Calculated properties

Fe8 Ga7 Ni1 O48 Te8(111) [C2, no. 5] by DFT-r2SCAN → specific surface energy 1.04 J m-2
ordered Mg₀.₂₅Zn₀.₇₅O [Pmc2₁, no. 26] by DFT-HSE06 → calculated VBM–CBM gap 2.98 eV [experimental value: Mg0.25Zn0.75O (alloy, wurtzite, P63mc): band gap = 3.8 eV (film, 300 K, optical absorption)]